{"formula": "orthorhombic TaMoAsP", "sg": "Imm2", "xc": "DFT-HSE06", "density of states within about 0.2 eV of the Fermi energy [states/eV per atom]": 0.282, "Fermi-surface average of v_F [10⁵ m/s]": 6.027}
{"formula": "half-Heusler VNiSb", "case": "at 2.5 gigapascals", "xc": "WC", "density of states within about 0.2 eV of the Fermi energy [states/eV per atom]": 1.017, "Fermi-surface average of v_F [10⁵ m/s]": 1.139, "electron spin polarization in an energy window around E_F [%]": 88.36, "largest atomic spin magnetic moment [Bohr magnetons]": 1.653}
{"formula": "tetragonal Sc₂ZnAl", "sg": "P4/mmm", "case": "+2% (110) biaxial strain", "xc": "WC", "density of states within about 0.2 eV of the Fermi energy [states/eV per atom]": 0.673, "Fermi-surface average of v_F [10⁵ m/s]": 3.387}
{"formula": "tetragonal ZrMo₂CN₂", "sg": "I4mm", "case": "lattice fixed to that of ZrNb₂CN₂", "xc": "r2SCAN+SOC", "density of states within about 0.2 eV of the Fermi energy [states/eV per atom]": 0.442}
{"formula": "monoclinic MgAuGaSe₃", "sg": "Cm", "case": "lattice fixed to that of MgAgGaSe₃", "xc": "DFT-PBEsol", "density of states within about 0.2 eV of the Fermi energy [states/eV per atom]": 0.049}
{"formula": "cubic LiZnSn", "sg": "F-43m", "xc": "TPSS", "density of states within about 0.2 eV of the Fermi energy [states/eV per atom]": 0.368, "Fermi-surface average of v_F [10⁵ m/s]": 11.45}
{"formula": "MgZrCd", "sg": "P4/nmm", "xc": "AM05", "density of states within about 0.2 eV of the Fermi energy [states/eV per atom]": 0.569}
{"formula": "Sr2Hg4AlInSi2", "sg": "C2", "xc": "DFT-r2SCAN", "density of states within about 0.2 eV of the Fermi energy [states/eV per atom]": 0.229}
{"formula": "tetragonal Pd₄AgGaP", "sg": "P4/mmm", "case": "lattice fixed to that of Pd₄CuGaP", "xc": "DFT-PBEsol", "density of states within about 0.2 eV of the Fermi energy [states/eV per atom]": 0.437}
{"formula": "L12 Pt₃Sn", "sg": "Pm-3m", "case": "+1% (111) biaxial strain", "xc": "vdW-DF-C09", "density of states within about 0.2 eV of the Fermi energy [states/eV per atom]": 0.316, "Fermi-surface average of v_F [10⁵ m/s]": 2.990, "elastic strain energy [meV atom⁻¹]": 3.450, "mean in-plane stress σ_∥ (positive = tensile) [GPa]": 3.288}
{"formula": "tetragonal Fe₂CrCSn", "sg": "P4/mmm", "case": "uniaxially strained by -1.5% along [001]", "xc": "r2SCAN+rVV10", "density of states within about 0.2 eV of the Fermi energy [states/eV per atom]": 0.666, "electron spin polarization in an energy window around E_F [%]": -33.49, "largest atomic spin magnetic moment [Bohr magnetons]": 2.408}
{"formula": "orthorhombic AgSb", "sg": "Amm2", "xc": "DFT (LDA)", "density of states within about 0.2 eV of the Fermi energy [states/eV per atom]": 0.489}
{"formula": "rhombohedral NiPt", "sg": "R-3m", "case": "+2.25% equibiaxial strain in (10-10), other strain components zero", "xc": "DFT-PBEsol", "density of states within about 0.2 eV of the Fermi energy [states/eV per atom]": 1.539, "Fermi-surface average of v_F [10⁵ m/s]": 3.219, "electron spin polarization in an energy window around E_F [%]": -67.72, "largest atomic spin magnetic moment [Bohr magnetons]": 0.796, "elastic strain energy [meV atom⁻¹]": 22.12, "mean in-plane stress σ_∥ (positive = tensile) [GPa]": 11.27, "expt.": "unstrained Ni0.5Pt0.5 (alloy, Fm-3m): ordered moment = 0.28 μB (for Ni, magnetic diffuse neutron scattering)"}
{"formula": "orthorhombic Cu₂TeS", "sg": "Cmc2₁", "case": "lattice fixed to that of Ag₂TeS", "xc": "DFT-r2SCAN", "remark": "doubtful: a control may not isolate what it is meant to, or may not be quite as described", "density of states within about 0.2 eV of the Fermi energy [states/eV per atom]": 0.106}
{"formula": "trigonal MgLaPt₂Al₂", "sg": "P-3m1", "xc": "r2SCAN+rVV10", "density of states within about 0.2 eV of the Fermi energy [states/eV per atom]": 0.558}
{"formula": "cubic Zr₂MoCu", "sg": "Fm-3m", "xc": "DFT-PBEsol", "density of states within about 0.2 eV of the Fermi energy [states/eV per atom]": 0.733, "Fermi-surface average of v_F [10⁵ m/s]": 4.126, "polycrystalline shear modulus in the Voigt-Reuss-Hill approximation [GPa]": 54.84, "polycrystalline Young's modulus (Hill) [GPa]": 146.5, "elastic constant C11 [GPa]": 205.4, "elastic constant C12 [GPa]": 120.7}
{"formula": "orthorhombic Y₄AsP₂Te", "sg": "Cmmm", "case": "lattice fixed to that of Sc₄AsP₂Te", "xc": "r2SCAN+SOC", "density of states within about 0.2 eV of the Fermi energy [states/eV per atom]": 0.175}
{"formula": "tetragonal Ta₂TiMo₃", "sg": "P4/mmm", "xc": "r2SCAN-L", "density of states within about 0.2 eV of the Fermi energy [states/eV per atom]": 1.181}
{"formula": "orthorhombic V₂Al", "sg": "Cmcm", "case": "+2% (010) biaxial strain", "xc": "vdW-DF-cx", "density of states within about 0.2 eV of the Fermi energy [states/eV per atom]": 0.961}
{"formula": "tetragonal SrNi₂As₂", "sg": "I4/mmm", "xc": "DFT-r2SCAN", "density of states within about 0.2 eV of the Fermi energy [states/eV per atom]": 0.617}
{"formula": "tetragonal BaRuN", "sg": "P4₂/mmc", "xc": "DFT-HSE06", "density of states within about 0.2 eV of the Fermi energy [states/eV per atom]": 0.360}
{"formula": "hexagonal HfTaAsP", "sg": "P-6m2", "xc": "OFR2", "density of states within about 0.2 eV of the Fermi energy [states/eV per atom]": 0.422}
{"formula": "tetragonal TiAu₂Cu", "sg": "P4mm", "xc": "PBEsol+SOC", "density of states within about 0.2 eV of the Fermi energy [states/eV per atom]": 0.798, "largest atomic spin magnetic moment [Bohr magnetons]": 0.471, "maximum magnitude of the site-projected orbital moment [Bohr magnetons]": 0.012}
{"formula": "orthorhombic Mo₃Al₅", "sg": "Cmmm", "case": "lattice fixed to that of Ta₃Al₅", "xc": "GAM", "density of states within about 0.2 eV of the Fermi energy [states/eV per atom]": 0.851}